Task: estimate the SevenNet-0 (machine-learned potential) result for Ga4AlAs5 [Imm2] (-0.75% uniaxial strain along [100]).
Answer: atomic volume 23.7 Å3/atom

Task: estimate the PET-OMat-S (machine-learned potential) result for γ-molybdenum monocarbide (at 12 GPa).
Answer: min. optical phonon freq. at Γ (imag. as negative) 587.5 cm-1

Task: estimate the PBE+D3(BJ) result for ordered Sb2Te0.75Se2.25 [Pm] (+1% uniaxial strain parallel to [010]).
Answer: calculated Eg 0.48 eV

Task: estimate the GW (G₀W₀@PBE) result for ordered BaZr0.5Ti0.5O3 [P4/mmm].
Answer: calculated lowest direct band-gap energy E_dir 3.326 eV

Task: estimate the DFT-LDA result for a sheet of WMoSe4 (on the lattice of WMoS4).
Answer: electron affinity 3.97 eV

Q: What does DFT (r2SCAN) give for CsCdAs3O6 [R3]?
A: The conduction-band effective mass is 0.90 mₑ.

Q: What does PBE+U give for WVO4 [P21/c] (spins ferromagnetic)?
A: The average DOS within approximately ±0.4 eV of the Fermi level is 0.380 states/eV per atom, the spin polarisation in the vicinity of the Fermi level is -2.90 % and the maximum site-projected spin moment is 1.899 μB.

Q: What does DFT (PBEsol) give for ordered Hg0.25Zn0.75S0.5Se0.5 [P3m1]?
A: The bulk modulus B is 66 GPa.

Q: What does hybrid DFT (HSE06) give for HfTi2VO8 [Pm]?
A: The maximum site-projected spin moment is 0.784 μB.

Task: estimate the LDA+SOC result for 2H-tungsten telluride.
Answer: min. optical phonon freq. at Γ (imag. as negative) 25.75 cm-1

Task: estimate the DFT (PBE) result for La2CrFeO6 [Fm-3m] (remark: not the ground state).
Answer: average DOS within approximately ±0.2 eV of the Fermi level 0.509 states/eV per atom, spin polarisation in the vicinity of the Fermi level 22.95 % and maximum site-projected spin moment 3.792 μB

Q: What does DFT (PBE) give for ordered Na0.5Li0.5ScTe2 [P4/mmm]?
A: The atomic volume is 26.6 Å3/atom.

Task: estimate the DFT (PBEsol) result for Na5AgTe3 [P-62m] (remark: without LO-TO splitting).
Answer: highest Γ-point phonon frequency 198 cm-1

Q: What does DFT (PBEsol) give for β-MnO2 [P42/mnm] (+1.5% uniaxial strain along [110])?
A: The unit-cell edge length a is 4.411 Å, the unit-cell edge length c is 2.817 Å, the ρ is 5.269 g/cc, the average distance from each atom to its closest neighbor is 1.868 Å, the minimum distance from O to its nearest neighbors is 1.863 Å and the longest O bond length in the first coordination shell is 1.905 Å.
In experiments on unstrained MnO2 (pyrolusite, P42/mnm), a = 4.388, c = 2.865 Å (298 K, X-ray diffraction) and the density is 5 g/cm³.

Q: What does PBE+D3(BJ) give for a sheet of Sb2Se2Te (+1.6% biaxial strain in its plane)?
A: The conduction-band effective mass is 0.11 mₑ.

Task: estimate the DFT (PBEsol) result for Ti3Cu2Al2 [I4mm] ((001)-plane biaxial strain: -4.5%).
Answer: average DOS within approximately ±0.2 eV of the Fermi level 0.688 states/eV per atom, energy relative to the unstrained structure 28.08 meV atom⁻¹ and mean in-plane stress σ∥ (positive = tensile) -7.186 GPa

Q: What does rSCAN give for MoSeTe [P-6m2] ((0001)-plane biaxial strain: +2%)?
A: The calculated Eg is 0.33 eV.

Q: What does DFT (PBE) give for TiAgGe [I4/mmm] (keeping the HfAgGe lattice)?
A: The average DOS within approximately ±0.2 eV of the Fermi level is 0.417 states/eV per atom.

Task: estimate the DFT (PBEsol) result for WC-type molybdenum mononitride [P-6m2] (+1% uniaxial strain parallel to [1-100]).
Answer: min. optical phonon freq. at Γ (imag. as negative) 495.0 cm-1

Q: What does GFN1-xTB (tight binding) give for Ga5Al2P2As5 [R3m]?
A: The min. optical phonon freq. at Γ (imag. as negative) is 31.02 cm-1.

Task: estimate the DFT (PBE) result for YGaN2 [P-4m2].
Answer: harmonic average of the effective mass of holes over crystal directions 1.464 mₑ, G_VRH 35.26 GPa, polycrystalline Young's modulus (Hill) 96.69 GPa, second-order elastic constant C11 209.0 GPa and second-order elastic constant C12 60.10 GPa

Task: estimate the DFT (PBE) result for cubic strontium titanium oxide (at 12 GPa) (remark: doubtful).
Answer: static εr 243.0
In experiments on SrTiO3 (perovskite, Pm-3m) at ambient pressure, the static permittivity is 300 (298 K).

Task: estimate the GW (G₀W₀@PBE) result for ordered MoS0.5Se1.5 [P-6m2].
Answer: calculated lowest direct band-gap energy E_dir 1.280 eV

Q: What does DFT (PBEsol) give for VSn2 [P6422] (+2.4% uniaxial strain parallel to [0001])?
A: The atomic volume is 19.3 Å3/atom.
In the lab, unstrained VSn2 (Fddd) shows a volume of 20.24 Å³/atom (diffraction).

Task: estimate the DFT (PBEsol) result for ordered GaP0.5As0.5 [P3m1] (keeping the In2PAs lattice) (remark: without LO-TO splitting).
Answer: highest Γ-point phonon frequency 281 cm-1

Task: estimate the DFT (PBE) result for Co3NiSn4 [R3].
Answer: ρ 9.244 g/cc, average distance from each atom to its closest neighbor 2.615 Å, unit-cell edge length a 7.116 Å, unit-cell edge length c 8.729 Å and average of the 13 shortest interatomic distances from the Sn site 2.895 Å

Task: estimate the PET-MAD-S 1.6+D3(BJ) (machine-learned potential) result for o-hafnium dioxide [Pca21] (+0.8% uniaxial strain parallel to [010]).
Answer: atomic volume 11.1 Å3/atom
In experiments on unstrained HfO2 (P21/c), the volume is 11.53 Å³/atom (diffraction).

Q: What does revPBE+D3(BJ) give for alpha-sodium hydroxide [Cmcm] (-1% uniaxial strain parallel to [100]) (remark: doubtful)?
A: The harmonic average of the effective mass of holes over crystal directions is 2.373 mₑ.

Task: estimate the rev-vdW-DF2 result for ordered W0.25Mo0.75Te2 [Imm2] (remark: doubtful: the k-points may have missed a band edge, or a crossing of bands).
Answer: conduction-band effective mass 0.48 mₑ

Task: estimate the HSEsol result for CaF2 [Fm-3m] (+6.75% shear strain between [001] and [110]).
Answer: calculated lowest direct band-gap energy E_dir 9.612 eV
In experiments on unstrained CaF2 (fluorite, Fm-3m), the smallest direct gap is 11.7 eV (single crystal, Γ15-Γ1 interband transition, above exciton peak, reflection spectra).

Q: What does DFT (r2SCAN) give for CuIn2O4 [Fd-3m] (remark: doubtful: a missing or small moment may come from starting with too little spin, or none)?
A: The average DOS within approximately ±0.4 eV of the Fermi level is 0.627 states/eV per atom.

Task: estimate the PBE+D3(BJ) result for CuGaSe2 [P63/mmc] (+3% biaxial strain in the (0001) plane) (remark: doubtful).
Answer: average DOS within approximately ±0.2 eV of the Fermi level 0.029 states/eV per atom